{"compound": "ordered SnS0.4Se1.6", "space_group": "C2/m, No. 12", "system": "two-dimensional (2D) nanosheet, 1 layer thick", "method": "HSE06+D3", "calculated electronic band gap [eV]": 1.64, "measured": "bulk SnS0.4Se1.6 (alloy, P-3m1): optical gap 1.41 eV (300 K, piezoreflectance)"}
{"compound": "CsTiSe2", "space_group": "C2/c, No. 15", "method": "hybrid DFT (HSE06)", "calculated electronic band gap [eV]": 1.89}
{"compound": "HfNbC", "space_group": "Cm, No. 8", "method": "hybrid DFT (HSE06)", "calculated electronic band gap [eV]": 0.00}
{"compound": "YIr2GaSi", "space_group": "P4/nmm, No. 129", "method": "hybrid DFT (HSE06)", "calculated electronic band gap [eV]": 0.00}
{"compound": "MnTe2S6", "space_group": "C2/m", "system": "sheet, 1 layer", "method": "hybrid DFT (HSE06)", "calculated electronic band gap [eV]": 0.21}
{"compound": "Sc2PBi", "space_group": "P6_3/mmc, No. 194", "system": "(11-20) surface, thickness t = 7.6 Å", "method": "HSEsol+SOC", "calculated electronic band gap [eV]": 0.00}
{"compound": "ordered In0.1Ga0.1Al0.8N", "space_group": "P4/m, No. 83", "method": "revPBE0", "calculated electronic band gap [eV]": 4.98}
{"compound": "ordered PbSe0.5Te0.5", "space_group": "P2/m, No. 10", "system": "(110) surface, thickness t = 11.5 Å", "method": "DFT (LDA)", "calculated electronic band gap [eV]": 0.54, "measured": "bulk PbSe0.5Te0.5 (alloy, Fm-3m): band gap 0.3 eV (300 K, optical gap)"}
{"compound": "BaGaAlSeS3", "space_group": "Aem2, No. 39", "method": "DD-r2SCANH", "calculated electronic band gap [eV]": 4.20}
{"compound": "CuMnBiSe3", "space_group": "P2_1/m, No. 11", "system": "(010) surface, thickness t = 7.9 Å", "method": "hybrid DFT (HSE06)", "remark": "not the ground state", "calculated electronic band gap [eV]": 1.70}
{"compound": "Zr3Fe2Ir", "space_group": "P4/mmm", "system": "(110) surface, 9.0 Å film", "method": "hybrid DFT (HSE06)", "calculated electronic band gap [eV]": 0.00}
{"compound": "Zr6NbRh5", "space_group": "Immm, No. 71", "system": "(001) surface, thickness t = 20.6 Å", "method": "hybrid DFT (HSE06)", "calculated electronic band gap [eV]": 0.00}
{"compound": "theta-Al2O3", "space_group": "C2/m, No. 12", "system": "(100) surface, thickness t = 11.5 Å", "method": "HSE06@PBE", "calculated electronic band gap [eV]": 6.28, "measured": "bulk Al2O3 (θ, C2/m): band gap 7.4 eV"}
{"compound": "Ag6InAu", "space_group": "Pmm2, No. 25", "method": "DFT (PBEsol)", "calculated electronic band gap [eV]": 0.00}
{"compound": "Fr2NaInF6", "space_group": "Fm-3m, No. 225", "system": "(110) surface, thickness t = 9.5 Å", "method": "hybrid DFT (HSE06)", "calculated electronic band gap [eV]": 6.77}
{"compound": "ZrAuCu", "space_group": "I4mm, No. 107", "system": "(100) surface, thickness t = 8.5 Å", "method": "DFT (PBEsol)", "calculated electronic band gap [eV]": 0.00}
{"compound": "BaRh3Ge2", "space_group": "P6/mmm, No. 191", "method": "DFT (r2SCAN)", "calculated electronic band gap [eV]": 0.00}
{"compound": "TiW5Al2", "space_group": "P-4m2, No. 115", "method": "BEEF-vdW", "calculated electronic band gap [eV]": 0.00}
{"compound": "Zr2N2Te", "space_group": "P6_3/mmc, No. 194", "system": "(11-20) surface, thickness t = 7.3 Å", "method": "DFT (PBEsol)", "calculated electronic band gap [eV]": 0.63}
{"compound": "Sc4Mo4B3C3", "space_group": "P-1, No. 2", "method": "DFT (LDA)", "calculated electronic band gap [eV]": 0.00}
{"compound": "Cd2Hg3Te5", "space_group": "Imm2", "method": "BEEF-vdW", "calculated electronic band gap [eV]": 0.00}
{"compound": "Zr2AlSi2", "space_group": "C2/c", "system": "(010) surface, 10.4 Å film", "method": "DFT (PBEsol)", "calculated electronic band gap [eV]": 0.00}
{"compound": "Zr6PdIn", "space_group": "I4/mmm, No. 139", "method": "HSE12s", "calculated electronic band gap [eV]": 0.00}
{"compound": "B3PAsSb", "space_group": "Cm, No. 8", "system": "(010) surface, thickness t = 5.1 Å", "method": "DFT (r2SCAN)", "calculated electronic band gap [eV]": 0.00}
{"compound": "FeB4", "space_group": "P6_3/mmc, No. 194", "method": "hybrid DFT (HSE06)", "calculated electronic band gap [eV]": 0.00, "measured": "FeB4 (phase not stated): band gap 0 eV (a metal, no gap)"}
{"compound": "Fr2Tl3I5", "space_group": "C2/m, No. 12", "system": "(010) surface, thickness t = 5.1 Å", "method": "HSEsol", "calculated electronic band gap [eV]": 3.95}
{"compound": "Zr2Pt2GaBi", "space_group": "I-42d, No. 122", "system": "(110) surface, thickness t = 4.5 Å", "method": "DFT (PBEsol)", "calculated electronic band gap [eV]": 0.00}
{"compound": "Ti4GaC2As", "space_group": "P-6m2", "system": "(11-20) surface, 6.2 Å film", "method": "hybrid DFT (HSE06)", "calculated electronic band gap [eV]": 0.00}
{"compound": "KRhTe2", "space_group": "R3m", "system": "(11-20) surface, 8.2 Å film", "method": "hybrid DFT (HSE06)", "calculated electronic band gap [eV]": 0.67}
{"compound": "AuSn5P4", "space_group": "I4/mmm, No. 139", "system": "(110) surface, thickness t = 11.1 Å", "method": "HISS", "calculated electronic band gap [eV]": 0.00}
{"compound": "La3CuO6", "space_group": "P2/m, No. 10", "method": "r2SCAN+D3(BJ)-ATM", "calculated electronic band gap [eV]": 1.14}
{"compound": "MnAl3", "system": "thin film exposing the (100) face, thickness t ≈ 9 Å", "method": "HISS", "calculated electronic band gap [eV]": 0.00}